formula	symmetry	case	observed	functional	remark	result
rhombohedral BiInSe2Te	R3m	freestanding sheet, 1 layer	-	DFT-LDA	-	calculated Eg 0.3 eV
monoclinic In3Se2S	Cm	freestanding sheet, 1 layer	-	optB88-vdW	doubtful: it includes the strain energy of another functional's geometry	ΔEf -0.5 eV atom⁻¹
tetragonal RuCoSi2 (110)	P4/mmm	8.2 Å film	-	DFT (PBE)	-	calculated Eg 0.0 eV
monoclinic Ni3Al4 (110)	C2/m	10.8 Å film	-	DFT (PBEsol)	-	workfunction 4.4 eV
GaAlP2	P-4m2	neutral Ga vacancy, 32-atom cell, from the pure elements	-	DFT-LDA	doubtful: it includes the strain energy of another functional's geometry	formation energy E_f 4.8 eV
trigonal Co2Pd (11-20)	P-3m1	6.6 Å film	-	RPBE	doubtful: it includes the strain energy of another functional's geometry	surface energy 1.8 J m⁻²
tetragonal FeGa3 (100)	P42/mnm	12.4 Å film	-	DFT (PBEsol)	doubtful	workfunction 4.3 eV
rhombohedral GdEuO2	R3m	-	-	MACE-MPA-0 (machine-learned potential)	without LO-TO splitting	top zone-centre optical mode 333 1/cm
rhombohedral GeSi2N4	R3m	C at the N position (C_{N}) (site 4 of 4), 1 in 16	-	mBJ	-	total spin magnetic moment of the cell 1 μ_B; largest single-site spin moment (m_max) 0.389 μ_B
MnP-type NiGe (100)	-	10.8 Å film	-	DFT (PBE)	-	electronic density of states near the Fermi level (within about 0.2 eV) 0.464 states/eV per atom
orthorhombic Ta5Si3	Fmmm	Sb at the Si position (Sb_{Si}) (10-fold site), 1 in 12	-	DFT (PBEsol)	-	substitution energy E_sub 1.8 eV
orthorhombic In5GaAl2Sb8	Imm2	-	-	PET-MAD-S 1.6 (machine-learned potential)	-	ΔEf -0.2 eV atom⁻¹
rhombohedral PbCdSeTe (11-20)	R3m	6.4 Å film	-	DFT (PBEsol)	-	electron affinity χ 3.4 eV
orthorhombic SnPb3Ge4	Amm2	-	-	r2SCAN meta-GGA	-	atomic volume 31 A^3/atom
SiC	C2/m	Ga substituting for Si (3-fold site), 1 in 36	undoped SiC (8H, P63mc): band gap 2.86 eV (indirect, exciton gap)	GFN1-xTB (tight binding)	-	calculated largest energy gap near the Fermi level 0.485 eV; calculated highest occupied to lowest unoccupied eigenvalue gap 0.000 eV
rhombohedral Hf2Zr3N5	R-3m	O at the N position (O_{N}) (site 3 of 3), 6.67% O	-	DFT (PBEsol)	-	electronic density of states near the Fermi level (within about 0.4 eV) 0.318 states/eV per atom
Au8Pd4In3Bi	I4/mmm	-	-	DFT (PBEsol)	-	volumetric mass density 15.14 g/cm^3; average nearest-neighbour interatomic distance 2.834 angstrom; lattice parameter a 8.134 angstrom; lattice parameter c 8.472 angstrom; average distance between In and its 12 nearest neighbours 2.898 angstrom; average distance between Bi and its 12 nearest neighbours 2.971 angstrom
cubic CdSe	Fm-3m	-	-	DFT (PBEsol)	doubtful	electronic density of states near the Fermi level (within about 0.4 eV) 0.194 states/eV per atom
monoclinic YTaO4 (100)	P21	10.2 Å film	bulk YTaO4 (phase not stated): optical gap 5.2 eV (luminescence excitation spectrum)	HSE06@PBE	-	calculated Eg 4.8 eV
rhombohedral CaGa2Sb2 (11-20)	R-3m	4.4 Å film	-	DFT-LDA	-	VBM depth below vacuum 4.4 eV
orthorhombic InAl2PAs2 (100)	Imm2	4.1 Å film	-	HSE06@PBE	-	electron affinity χ 3.4 eV
w-BN	P63mc	(10-10) surface, 11.0 Å film	BN (hexagonal (layered), P63/mmc): smallest direct gap 6.42 eV (film, 300 K, photocurrent excitation spectroscopy)	DFT (PBEsol)	-	calculated minimum direct energy gap 4.598 eV
tetragonal CsSrBrCl2	P4mm	-	-	DFT (PBEsol)	-	ΘD (elastic) 158.5 K
orthorhombic Ti2NbMoSi8	C222	-	-	r2SCAN meta-GGA	-	electronic density of states near the Fermi level (within about 0.4 eV) 0.320 states/eV per atom
paraguanajuatite (Bi2Se3)	-	freestanding sheet, 3 layers	-	optB88-vdW	-	electron affinity χ 5.3 eV
hexagonal VNbN2 (11-20)	P-6m2	8.5 Å film	-	DFT-LDA	doubtful	workfunction 3.9 eV
trigonal In3Al3SbP2As3 (10-10)	P31m	6.2 Å film	-	PET-OMat-S (machine-learned potential)	-	surface energy 0.5 J m⁻²
rhombohedral Pb4SnSe4Te	R3m	-	-	DFT (PBE)	doubtful: it includes the strain energy of another functional's geometry	ΔEf -0.5 eV atom⁻¹
trigonal Zn2SeS (11-20)	P3m1	3.9 Å film	-	PBE0+D3(BJ)-ATM	-	electron affinity χ 2.5 eV
trigonal TaPtSe4	P-3m1	-	-	r2SCAN meta-GGA	-	electronic density of states near the Fermi level (within about 0.4 eV) 0.303 states/eV per atom
tetragonal WHfO4	P-421m	-	-	DFT-LDA	-	calculated Eg 0.0 eV
trigonal InGa3SeS3	P3m1	P at the Se position (P_{Se}), 1 in 4	-	PBEsol+D3(BJ)	doubtful: it includes the strain energy of another functional's geometry	substitution energy E_sub 1.6 eV